First-principles data

TiSiTa2C4 in P2/m, on the lattice of TiAlTa2C4 | r2SCAN meta-GGA | λ: 0.757 | electronic mean free path ℓ at 300 K: 3.730 nm
La3Bi6SbAs2 in C2/m, monoclinic, +1% biaxial strain in (010), no Poisson relaxation | DFT (PBEsol) | electronic DOS in a window of about ±0.4 eV centered on the Fermi energy: 0.559 states/eV per atom | strain energy: 2.447 meV atom⁻¹ | mean in-plane normal stress in the tension-positive convention: 1.362 GPa
PbCdSn2Sb4 in I-4 | r2SCAN+rVV10 | electronic DOS in a window of about ±0.2 eV centered on the Fermi energy: 0.314 states/eV per atom
Bi4Sb2S3 in P-3m1, +2.25% biaxial strain in the (0001) plane | r2SCAN+D3(BJ) | strain energy: 8.462 meV atom⁻¹ | mean in-plane normal stress in the tension-positive convention: 2.087 GPa
BaO in P4_2/mnm, tetragonal | r2SCAN meta-GGA (remark: without LO-TO splitting) | top zone-centre optical mode: 383 cm⁻¹; vs expt.: BaO (Fm-3m): highest zone-centre phonon 146 cm⁻¹ (infrared TO mode)
Li2YSbTe2Se2 in P2/m, monoclinic | DFT-LDA | volume: 24.3 Å³ per atom
Sn5SSeTe3 in Cm, monoclinic | DFT (PBEsol) (remark: without LO-TO splitting) | top zone-centre optical mode: 190 cm⁻¹
La4Au2Zn3Ag3 in Fmm2, orthorhombic | r2SCAN meta-GGA | volume: 23.8 Å³ per atom
CsLi2As in Pmmn, orthorhombic, with the lattice vectors of CsLi2Sb | HSE06 hybrid DFT | calculated minimum direct energy gap: 1.110 eV
CoRu7 in Fm-3m, cubic | PET-OMat-S (machine-learned potential) (remark: without LO-TO splitting) | top zone-centre optical mode: 191 cm⁻¹
CdO in Pm-3m, cubic | r2SCAN meta-GGA | volume: 12.2 Å³ per atom; vs expt.: CdO (Fm-3m): volume 12.94 Å³/atom (diffraction)
TaPt in Pmma, orthorhombic, +2% uniaxial deformation along [001] | r2SCAN meta-GGA | a-axis lattice constant: 4.614 Å | unit-cell parameter b: 2.778 Å | lattice parameter c: 5.100 Å | ρ_calc: 19.11 g/cm^3 | mean nearest-neighbour (NN) spacing: 2.778 Å | shortest bond length from Ta to its first coordination sphere: 2.778 Å
NaHSe in C2, monoclinic | PBEsol+SOC (remark: doubtful) | directionally averaged hole effective mass (harmonic mean): 1.317 m0
antifluorite Rb2O | HSE06 hybrid DFT | calculated electronic band gap: 2.69 eV
Sr5BaO6 in C2/m, monoclinic | HSE06 hybrid DFT | calculated minimum direct energy gap: 4.422 eV
BiSbNb2O8 in P-1 | DFT (PBEsol) | formation enthalpy: -2.16 eV per atom
Ti3Mo3Au2 in R32 | DFT (PBEsol) | volume: 15.7 Å³ per atom
Sr2AuBi in Fm-3m, cubic, with the lattice vectors of Sr2AuSb | HSE06 hybrid DFT | calculated electronic band gap: 0.62 eV
SrNiF6 in R-3m | HSE06 hybrid DFT | calculated electronic band gap: 4.10 eV
Ba2CuAl7 in P-4m2, tetragonal | HSE06 hybrid DFT | calculated electronic band gap: 0.00 eV
AgCuAl2Te4 in I-4, tetragonal, +3% isotropic strain within the (100) plane | DFT (PBEsol) | lowest ω_opt(Γ) (< 0 if imaginary): 45.67 cm⁻¹
Ba2SrZr3O9 in P3m1, trigonal | MACE-MPA-0 (machine-learned potential) (remark: without LO-TO splitting) | top zone-centre optical mode: 763 cm⁻¹
Sr2IrAgC in P4/mmm, tetragonal | MACE-MPA-0 (machine-learned potential) | volume: 24.2 Å³ per atom
Zn4InGaO7 in P6_3/mmc, hexagonal, +2% uniaxial deformation along [1-100] | RS-DDH | calculated electronic band gap: 3.36 eV; vs expt.: Zn4InGaO7 (amorphous): optical gap 2.85 eV (298 K, nominal target composition, film Zn content differs, Tauc plot)
In2Ga2Se3Te in Cm, monoclinic, -1% isotropic strain within the (100) plane | SOGGA11-X | calculated electronic band gap: 2.87 eV
ZnSiAs2 in R3m, rhombohedral, under 6 GPa | DFT-LDA | lowest ω_opt(Γ) (< 0 if imaginary): 50.05 cm⁻¹
Cu2HgSiSTe2Se in Cm, monoclinic, shear strain of +3.6% between the [001] and [010] directions | r2SCAN meta-GGA | mean nearest-neighbour (NN) spacing: 2.373 Å | shortest bond length from S to its first coordination sphere: 2.138 Å | maximum first-shell S–neighbour separation r_max: 2.301 Å
Y6AlCr2N3 in C2/m | DFT (PBEsol) (remark: not the ground state) | electronic DOS in a window of about ±0.4 eV centered on the Fermi energy: 0.658 states/eV per atom | spin polarization near the Fermi level: 4.00 % | isotropic shear modulus μ (Hill approximation): 45.58 GPa | Hill Young's modulus E_H: 113.6 GPa | highest Γ-point phonon frequency of the simulation cell: 428.2 cm⁻¹ | highest spin magnetic moment among all atomic sites: 3.928 μB
VPd2Ag in P4/mmm, tetragonal | HSE06 hybrid DFT | formation enthalpy: -0.20 eV per atom
Y2ScInN4 in Pmm2, -3.6% uniaxial strain along [001] | MACE-MPA-0+D3(BJ) (machine-learned potential) | volume: 12.9 Å³ per atom
KYF4 in P4/mmm | r2SCAN meta-GGA | volume: 15.1 Å³ per atom; vs expt.: KYF4 (P32): volume 16.39 Å³/atom (293 K, diffraction)
La2CoSn in R3m, rhombohedral | HSE06 hybrid DFT | volume: 27.2 Å³ per atom